{"compound": "SrBi4S7", "space_group": "No. 8", "method": "HSE06 hybrid DFT", "theoretical smallest valence-to-conduction band separation at the same k-point [eV]": 1.81}
{"compound": "MnSiO3", "space_group": "No. 14", "method": "r2SCAN+U", "net magnetic moment μ [μB/atom]": 0.00}
{"compound": "(210)-oriented B2 HfCo surface", "method": "r2SCAN meta-GGA", "vacuum work function [eV]": 3.91}
{"compound": "CrHf4N5", "space_group": "R-3m", "method": "r2SCAN meta-GGA", "maximum on-site magnetic moment [Bohr magnetons]": 2.19, "magnetization [T]": 0.25, "abs(P(E_F)) [%]": 16, "magnetic energy difference ΔE = E_other − E_FM (lowest-energy other order) [meV per magnetic atom]": 4}
{"compound": "Ti3GaO", "space_group": "Cmcm", "system": "spin-orbit: if heavy", "method": "r2SCAN meta-GGA", "phonon-limited resistivity at room temperature along the most conductive direction (r2SCAN, with any spin-orbit correction) [μΩ-cm]": 27.02, "resistivity along the most resistive direction divided by that along the least resistive (r²SCAN, any spin-orbit correction included)": 5.35, "ρ_ph(77 K) from Ziman's formula (r2SCAN, with any SOC correction) [μΩ-cm]": 5.90, "temperature coefficient of the phonon-limited resistivity at room temperature [% per K]": 0.396, "r2SCAN Drude scattering time τ of electrons at room temperature, including any SOC correction [fs]": 8.4, "plasma frequency ω_p (r²SCAN, with any spin-orbit correction) [eV]": 3.26}
{"compound": "Ta2GeC", "space_group": "P63/mmc", "method": "r2SCAN meta-GGA", "modulus of rigidity (G) [GPa]": 114, "Young's modulus of elasticity [GPa]": 293}
{"compound": "Hf6C", "space_group": "P-3m1", "method": "GGA-PBEsol", "electron-phonon resistivity ρ_e-ph at room temperature in the lowest-resistivity direction (SOC included) [μΩ-cm]": 31.66, "ρ_max/ρ_min over crystal directions (SOC included)": 4.18, "ρ_ph(77 K) from Ziman's formula (SOC included) [μΩ-cm]": 8.16, "temperature coefficient of the phonon-limited resistivity at room temperature with spin-orbit coupling [% per K]": 0.355, "Drude scattering time τ at room temperature (with SOC) [fs]": 10.9, "ħω_p (PBEsol+SOC) [eV]": 3.25}
{"compound": "(103)-oriented CaMg2F6 surface", "space_group": "No. 136", "method": "r2SCAN meta-GGA", "surface energy per unit area [J m-2]": 0.71}
{"compound": "CaH4P2O8", "space_group": "No. 2", "method": "r2SCAN+rVV10", "modulus of rigidity (G) [GPa]": 31, "Young's modulus of elasticity [GPa]": 78}
{"compound": "BaAl(BO3)F2", "space_group": "No. 190", "method": "r2SCAN meta-GGA", "theoretical smallest valence-to-conduction band separation at the same k-point [eV]": 7.34, "experiment": "optical gap = 7.52 eV (UV absorption edge)"}
{"compound": "zinc-blende GaAs", "space_group": "F-43m", "method": "G0W0 from r2SCAN", "N_v*K* (holes, G_0W_0)": 2.0, "minimum directional hole effective mass (G₀W₀) [m_e]": 0.39, "G0W0 hole effective mass along the heaviest direction [m_e]": 0.39, "assured hole complexity factor (G0W0)": 2.0, "assured valence-band density of states effective mass in the G0W0 approximation [m_e]": 0.62}
{"compound": "LuRhO3 perovskite", "method": "G0W0 from r2SCAN", "G₀W₀ onset energy for fast impact ionization by hot electrons [eV]": 8.02, "theoretical G0W0 band gap used for the impact ionization rates [eV]": 2.36, "G0W0 onset energy for rapid impact ionization by hot holes [eV]": 4.0, "one-shot GW lifetime of electrons 15 eV above the bottom of the conduction band [fs]": 1.14, "experiment": "band gap = 2.2 eV (perovskite, approximate value)"}
{"compound": "LuSnSbO6", "space_group": "No. 149", "method": "HSE06 hybrid DFT", "net magnetic moment μ [μB/atom]": 0.00}
{"compound": "Ruddlesden-Popper Sr2TiO4", "space_group": "No. 139", "method": "an optimally tuned hybrid (PBE-based, with a spin-orbit correction)", "theoretical E_g,dir − E_g,fund (OT hybrid functional) [eV]": 0.16}
{"compound": "Cd3Te2S", "space_group": "No. 36", "system": "temperature: 300", "method": "r2SCAN+rVV10", "κ_L along c at room temperature (r2SCAN-BTE) [W/(m K)]": 3.17}
{"compound": "rock salt SrPo", "method": "r2SCAN meta-GGA", "lattice thermal conductivity along the a axis at room temperature from the Boltzmann transport equation with r2SCAN [W/(m K)]": 6.28, "component of the lattice thermal conductivity tensor along b at room temperature (DFT-r2SCAN, BTE) [W/(m K)]": 6.28, "κ_L along c at room temperature (r2SCAN-BTE) [W/(m K)]": 6.28, "phonon mean-free-path at a normalised accumulated thermal conductivity of 0.5 at room temperature (Peierls–Boltzmann equation, r²SCAN) [nm]": 31.1, "average LTC at room temperature excluding isotope scattering, from r2SCAN Boltzmann transport calculations [W/(m K)]": 6.29, "r2SCAN BTE 4ph share of heat-carrying phonon scattering at room temperature [%]": 14.9}
{"compound": "LaMoO3", "space_group": "No. 62", "method": "Boltzmann equation in r2SCAN+U", "remark": "without scattering by spins", "ratio of κ_ph along the most conductive direction to that along the least conductive (300 K, Boltzmann equation, r²SCAN+U)": 1.07, "r2SCAN+U BTE phonon thermal conductivity κ_ph in the direction of poorest heat conduction at room temperature [W/(m K)]": 5.00, "average lattice thermal conductivity at room temperature (r2SCAN+U) [W/(m K)]": 5.21}
{"compound": "MgZnSe2", "space_group": "No. 115", "method": "r2SCAN meta-GGA", "E_f [eV atom⁻¹]": -1.15}
{"compound": "MnFeGa", "space_group": "No. 123", "method": "r2SCAN meta-GGA", "maximum on-site magnetic moment [Bohr magnetons]": 3.65, "magnetization [T]": 0.99, "abs(P(E_F)) [%]": 9, "magnetic energy difference ΔE = E_other − E_FM (lowest-energy other order) [meV per magnetic atom]": -10}
{"compound": "Mg2NbN3", "space_group": "No. 15", "method": "Boltzmann equation in the hybrid HSE06", "relative coherence contribution to the lattice thermal conductivity at room temperature (BTE, HSE06) [%]": 2.22, "max-to-min anisotropy ratio of the phonon thermal conductivity at room temperature from HSE06 BTE calculations": 2.37, "lowest principal lattice thermal conductivity (LTC) at room temperature from an HSE06 phonon BTE calculation [W/(m K)]": 13.47, "phonon ⟨Γ/ω⟩ at room temperature (HSE06, BTE) [%]": 1.40, "direction-averaged lattice thermal conductivity κ_lat at room temperature from the HSE06 phonon BTE [W/(m K)]": 19.81, "average lattice thermal conductivity at room temperature for a grain size of 50 nm (HSE06) [W/(m K)]": 7.8}
{"compound": "(114)-oriented MgZr3Zn4 surface", "space_group": "No. 139", "method": "r2SCAN meta-GGA", "surface energy per unit area [J m-2]": 1.63}
{"compound": "AgCuMgSiS4", "space_group": "No. 7", "method": "r2SCAN meta-GGA", "net magnetic moment μ [μB/atom]": 0.00}
{"compound": "Ge8Se7S", "space_group": "P-1", "system": "temperature: 600, bands: hse06, doping: 19", "method": "Boltzmann transport at a constant relaxation time (r2SCAN's bands fitted to HSE06's, with spin-orbit coupling)", "thermopower at 600 K for 10¹⁹ cm⁻³ hole doping within the constant scattering time approximation [uV/K]": 434, "conductivity effective mass m*_c for 10¹⁹ cm⁻³ p-type doping at 600 K [m_e]": 0.96, "p-type complexity factor N_v*K* at 600 K and p = 10¹⁹ cm⁻³": 1.9, "peak thermoelectric power factor (PF) for holes at 600 K with a constant relaxation time of 10 fs [μW/(cm K²)]": 22.0, "maximum p-type power factor along the best axis at 600 K (τ = 10 fs) [μW/(cm K²)]": 29.8, "best-to-worst-axis S²σ ratio at 600 K, at the hole concentration that maximizes the best-axis S²σ": 1.9}
{"compound": "Mo2Ga2C", "space_group": "No. 194", "method": "r2SCAN meta-GGA", "E_f [eV atom⁻¹]": -0.15}
{"compound": "LaRhS3", "space_group": "No. 62", "method": "r2SCAN+rVV10", "bulk modulus [GPa]": 104}
{"compound": "Na2FeF5", "space_group": "No. 15", "method": "r2SCAN+U", "theoretical VBM–CBM gap [eV]": 3.64}
{"compound": "Ni3In2S2 shandite", "method": "r2SCAN+rVV10", "ρ_calc [g/cc]": 7.04, "E_compound − E_competing phases [meV/atom]": -73, "crystal binding energy relative to isolated atoms [eV atom⁻¹]": 4.22, "density of states at the Fermi level [per eV per atom]": 0.42}
{"compound": "KZnAs", "space_group": "No. 194", "method": "Boltzmann equation in r2SCAN+rVV10", "r2SCAN Boltzmann-transport lattice thermal conductivity anisotropy (highest/lowest direction) at room temperature": 3.56, "lattice thermal conductivity along the least conductive direction at room temperature (BTE, r2SCAN) [W/(m K)]": 1.62, "average frequency-normalised phonon broadening at room temperature from r2SCAN including dispersion interactions [%]": 2.1, "lattice thermal conductivity (κ_xx + κ_yy + κ_zz)/3 at room temperature (r2SCAN, BTE) [W/(m K)]": 4.39}
{"compound": "MgHf3N4", "space_group": "No. 221", "method": "Eliashberg theory (on r2SCAN's linear response, with PBEsol's spin-orbit correction)", "γ (r2SCAN, with SOC correction if any) [mJ/(mol K²)]": 4.12, "r2SCAN superconducting critical temperature from the anisotropic Eliashberg equations with any spin–orbit coupling (SOC) correction applied [K]": 2.5, "electron-phonon coupling constant λ": 0.52, "isotropic Eliashberg T_c (r2SCAN, SOC-corrected where applicable) [K]": 2.5, "r2SCAN London penetration depth λ_L in the clean limit, including any SOC correction [nm]": 36, "r2SCAN superconducting coherence length in the clean limit, including any spin-orbit correction [nm]": 426}
{"compound": "AgHgTeCl", "space_group": "No. 55", "method": "AMSET without the carriers' screening of phonons (r2SCAN's bands fitted to HSE06's, with spin-orbit coupling)", "μ_p from AMSET at 600 K and 10¹⁹ holes/cm³ [cm2/V·s]": 7}
{"compound": "Bi12HfO20", "space_group": "I23", "method": "r2SCANh", "theoretical VBM–CBM gap [eV]": 3.45}
{"compound": "SrSmCoO4", "space_group": "No. 107", "method": "HSE06 hybrid DFT", "remark": "4f moments left out", "net magnetic moment μ [μB/atom]": 0.00}